formula, space group, functional, mean atomic volume [A^3/atom], measured
tetragonal LiCuO, No. 139, r²SCAN+U, 11.3, volume = 11.50 Å³/atom (diffraction)
InO, R-3m, PBEsol, 15.3, -
orthorhombic In4TeSe2, No. 58, r²SCAN+rVV10, 29.0, -
hexagonal TcRu5B12, No. 189, PBEsol, 8.8, -
orthorhombic LaRu2RhB2, No. 65, r2SCAN, 13.6, -
orthorhombic AlWO4, No. 65, r²SCAN+U, 10.1, AlWO4 (C2/m): volume = 9.78 Å³/atom (diffraction)
tetragonal TiW7, No. 123, r2SCAN, 15.8, -
rhombohedral MgZn2O3, No. 160, r2SCAN, 11.8, -
triclinic YCo4Sn2GeSb9, No. 1, r²SCAN+rVV10, 21.5, -
tetragonal La3Mg2, No. 139, r2SCAN, 33.1, -
tetragonal CaGaN, No. 129, r2SCAN, 15.9, volume = 16.05 Å³/atom (diffraction)
Sr4TaO6, P4/mmm, r2SCAN, 16.0, -
hexagonal KBeAs, No. 194, r²SCAN+rVV10, 22.3, -
Ag2TiMoO6, R3, r²SCAN+U, 11.7, -
Ta4Be2C5, P-3m1, r2SCAN, 10.0, -
orthorhombic WMoO4, No. 65, r²SCAN+U, 11.8, -
rhombohedral Fe3CoSi4, No. 146, r2SCAN, 10.8, -
rhombohedral Li5Tl2, No. 166, r2SCAN, 18.6, volume = 18.71 Å³/atom (diffraction)
monoclinic Hg2SO4, No. 13, r²SCAN+rVV10, 16.4, volume = 16.61 Å³/atom (diffraction)
monoclinic Ti3W2ReSi12, No. 3, r2SCAN, 13.5, -
tetragonal NaCd9In4, No. 140, r2SCAN, 25.3, -
KNaAl2Te4, P4/mcc, r²SCAN+rVV10, 30.1, -
monoclinic Mg5Hf7Zr2N14, No. 12, r2SCAN, 11.3, -
WC-type TaC, -, r2SCAN, 11.6, TaC (Fm-3m): volume = 11.04 Å³/atom (diffraction)
CaTiTa3V2Co2Ru4Sb7, P1, r2SCAN, 19.4, -
Y2Ir3Cu, R-3m, r2SCAN, 17.4, -
hexagonal ZrAl3C3, No. 194, r2SCAN, 11.7, -
tetragonal Bi2OS2, No. 129, r2SCAN, 22.1, -
In3Se2S2, R-3m, r²SCAN+rVV10, 23.7, -
orthorhombic CaMg5Ta2O2N6, No. 44, r2SCAN, 10.6, -
orthorhombic HfGeO4, No. 65, r2SCAN, 10.9, HfGeO4 (I41/a): volume = 10.34 Å³/atom (diffraction)
rhombohedral Sn3Sb2Te2, No. 166, r2SCAN, 30.4, -